compound; symmetry; method; volume [A^3/atom]; experimental value
PbCu16Al16Te15S16; P1, No. 1; B3LYP; 24.0; -
Mn3Co12Ir17B; P3m1, No. 156; r2SCAN; 13.1; -
NiPt; P-3m1, No. 164; r2SCAN; 13.4; -
ZnBrCl; I212121, No. 24; r2SCAN; 28.3; -
CsAsS3; Cmce, No. 64; r²SCAN+rVV10; 30.7; -
Rb3Ti8O8N4; R32; r2SCAN; 12.4; -
Ga8Se9; P3m1, No. 156; r²SCAN+rVV10; 24.3; -
Sr2Ir2Zn; P-3m1; r²SCAN+rVV10; 30.0; -
Zr3In2N2; P-3m1, No. 164; r2SCAN; 17.1; -
ZrCoGa2Al3; Cmmm, No. 65; r2SCAN; 15.8; -
4H-barium metagermanate; -; r2SCAN; 12.8; -
Ti2Ru2Rh2Ga3; I4/mmm; r2SCAN; 14.2; -
NaLiTlMgSbSe4; R3m, No. 160; r2SCAN; 25.5; -
Ca2Sc2O5; Pnma; r²SCAN+rVV10; 13.5; -
BaThO3; Pnma; r²SCAN+rVV10; 18.1; BaThO3 (Pm-3m): volume = 17.98 Å³/atom (diffraction)
Ir2PtGe7; I4/mmm, No. 139; r2SCAN; 17.0; -